We ran optB88-vdW on Cr2(SO4)3 (chromium(III) sulphate) [R-3, rhombohedral] (remark: in its own antiferromagnetic order) and found that its magnetic moment per atom is 0.00 Bohr magnetons per atom.

We ran vdW-DF-cx on Heusler Ni2TiGa and found that its unit-cell parameter a is 5.825 angstrom. Measurements on Ni2TiGa (Fm-3m) find a = 5.88 Å (diffraction).

When monoclinic indium orthoniobate is calculated with r2SCAN+D4, the C33 is 297 GPa, the C44 is 70.1 GPa and the C66 is 62.4 GPa.

We ran HSE06+D3 on Heusler Co2MnSi [Fm-3m] and found that its spin moment of cobalt is 1.10 μB and its spin moment of manganese is 3.33 μB. Experimentally, it has an ordered moment of 0.75 μB (Heusler, for Co) and an ordered moment of 3.57 μB (Heusler, for Mn).

We ran RPBE on Au2 Ge2 La1 [I4/mmm, tetragonal] and found that its heat of formation is -0.59 eV atom⁻¹.

We ran LAK on Cd1 Cs2 Se8 Sn3 [P212121, orthorhombic] (at the r2SCAN+rVV10 geometry) and found that its computed energy gap is 1.81 eV. In experiments on it, the band gap is 2.16 eV (orthorhombic).

When cubic scandium trifluoride is calculated with HSE06+D3, the unit-cell parameter a is 4.018 angstrom. In the lab, it shows a = 4.016 Å (single crystal, 300 K, synchrotron X-ray diffraction).

When ilmenite ferrous titanate is calculated with PET-OMATPES (a learned potential that was trained on r2SCAN), at its own relaxed structure and not DFT's, the heat of formation is -2.51 eV atom⁻¹. Experimentally, it has a formation enthalpy of -1233.3 kJ/mol (ilmenite, 298 K).

When KClO4 (potassium chlorate(VII)) [Pnma, orthorhombic] is calculated with RPBE, the computed energy gap is 5.37 eV. When KClO4 (Pnma) is measured, the band gap is 6.0 eV (approximate value).

We ran r2SCAN with its own U and V on russellite BWO (r2SCAN-optimized structure) and found that its computed energy gap is 3.26 eV.

We ran r2SCAN+D3 on rock-salt manganese monosulfide (remark: D3 may have made this false) and found that its spin moment of manganese is 4.27 μB. Experimentally, MnS (Fm-3m) has an ordered moment of 5 μB (α, for Mn, low temperature, neutron diffraction).

We ran r2SCAN0 on SrB4O7 [Pmn21] and found that its cell volume per atom is 8.2 Å3/atom. When it is measured, the volume is 8.37 Å³/atom (diffraction).

When MoSi2-type Hf2Cu (r2SCAN-optimized structure) is calculated with RPA, the heat of formation is -0.14 eV atom⁻¹.

We ran r2SCAN with independent particles and HSE06's gap, at 589 nm on PrScO3 [Pnma] (on the r2SCAN structure) and found that its RI is 2.08 and its refractive index anisotropy (Δn) is 0.0488. Experiment gives PrScO3 (Pnma) a refractive index of 2.15 (film, at 400 nm, ellipsometry).

We ran BLYP on cyclohexasulfur (sulphur) (remark: it relaxed far from the starting structure) and found that its computed minimum direct band gap is 2.66 eV.

When CsCl-type HfRh is calculated with rev-vdW-DF2, the cell volume per atom is 17.1 Å3/atom. In experiments on HfRh (Pm-3m), the volume is 16.80 Å³/atom (diffraction).